First-principles data

r²SCAN predicts that Tc₃WC₂ in P6̄m2 has a net moment of 0.0 μB/atom.
r2SCAN+rVV10 predicts that BiLaS₃ in P2₁/m has a net moment of 0.0 μB/atom.
r²SCAN gives Y2Mn2O3S2 in I4/mmm a net moment of 0.0 μB/atom.
r²SCAN predicts that BeIrFe₂ in P4/nmm has a net moment of 1.4 μB/atom.
r²SCAN gives MoLa₂O₆ in P2₁/c a net moment of 0.0 μB/atom.
r2SCAN+U gives anatase-type ZrO₂ a net moment of 0.0 μB/atom.
r²SCAN gives Ru₃V₅B₁₂ in P6̄m2 a net moment of 0.0 μB/atom.
r²SCAN predicts that PdVSe4 in R-3m (remark: the magnetic order is undecided) has a net moment of 0.2 μB/atom.
HSE predicts that HfNiAc₂SbAsF₄ in P3m1 has a net moment of 0.0 μB/atom.
r2SCAN+rVV10 predicts that AgCu2AsO4 in C2/c has a net moment of 0.0 μB/atom.
r²SCAN predicts that hexagonal Cr₅Si₃ in P6₃/mcm has a net moment of 0.3 μB/atom.
r2SCAN+rVV10 gives Cu₂O₄Se in P1̄ a net moment of 0.0 μB/atom. Measurements on Cu2O4Se (P213) find a net moment of 0.143 μB/atom (at 2 K, by SQUID magnetometry, on a single crystal).
r²SCAN gives Fe₃WC in P4/mmm (remark: the magnetic order is undecided) a net moment of 0.0 μB/atom.
r²SCAN predicts that SnFe₂Ge in P3m1 (remark: the magnetic order is undecided) has a net moment of 0.8 μB/atom.
r²SCAN predicts that Zn₂CoFeBa₂As₄ in P4̄m2 (remark: the magnetic order is undecided) has a net moment of 0.2 μB/atom.
GGA-PBEsol predicts that Sn₃Pd₁₃Ni₄ in P4/mmm (remark: the magnetic order is undecided) has a net moment of 0.2 μB/atom.
r²SCAN predicts that Ti₄YN₅ in P1 has a net moment of 0.0 μB/atom.
r2SCAN+rVV10 predicts that SnCr₂Te₅ in P2₁/m (remark: the magnetic order is undecided) has a net moment of 0.0 μB/atom.
r2SCAN+U+rVV10 predicts that FeAsO₃ in R3̄ has a net moment of 0.0 μB/atom.
r2SCAN+rVV10 predicts that AlN₂O₆F in P2₁/c has a net moment of 0.0 μB/atom.
r²SCAN predicts that RuAg₂F₆ in P4₂/mnm (remark: the magnetic order is undecided) has a net moment of 0.2 μB/atom.
r2SCAN+U+rVV10 gives FeKBr₃ in Pnma a net moment of 0.0 μB/atom.
r²SCAN gives ZrLa₂O₅ in R3̄m a net moment of 0.0 μB/atom.
r²SCAN gives Au₂ZnGeS₄ in I4̄ a net moment of 0.0 μB/atom.
r²SCAN predicts that TiCa₂Se₄ in P2/c has a net moment of 0.0 μB/atom.
r2SCAN+rVV10 gives Li₂PdO₆H₆ in P3̄ a net moment of 0.0 μB/atom.
r2SCAN+U+rVV10 gives SnMnMg₂O₆ in R3̄ a net moment of 0.0 μB/atom.
r²SCAN gives HfGa₂O₅ in Pbam a net moment of 0.0 μB/atom.
r²SCAN predicts that Y7B3 in Cmcm has a net moment of 0.0 μB/atom.
r²SCAN predicts that CrSc₃C₂N₂ in P6₃/mmc has a net moment of 0.0 μB/atom.
r²SCAN predicts that Ga₃Pd₄Co in Pbam has a net moment of 0.0 μB/atom.
r2SCAN+U gives La3TiO6 in P-1 (remark: the magnetic order is undecided) a net moment of 0.1 μB/atom.